Benchmark for PrNi2B2C (I4/mmm)

Lattice constant c
- lab: 9.989 Å (tetragonal body-centred borocarbide, single crystal, single-crystal X-ray diffraction)
- lab: 9.999 Å (298 K)
- lab: 10.036 Å (298 K)
- calculated, DFT-PBEsol: 10.07 Å

Lattice constant a
- lab: 3.707 Å (298 K)
- calculated, DFT-PBEsol: 3.591 Å

Band gap
- lab: 0 eV (metallic, no gap)
- calculated, DFT-PBEsol: 0.00 eV
- calculated, DFT-PBE: 0.00 eV
- calculated, DFT-r2SCAN: 0.00 eV

Resistivity at 300 K
- lab: 33 μΩ cm (single crystal, in the basal plane, 295 K, dc four-probe)
- calculated, phonons alone in r2SCAN, at 300 K: 16.4 μΩ cm
- calculated, DFT-r2SCAN: 16 μΩ cm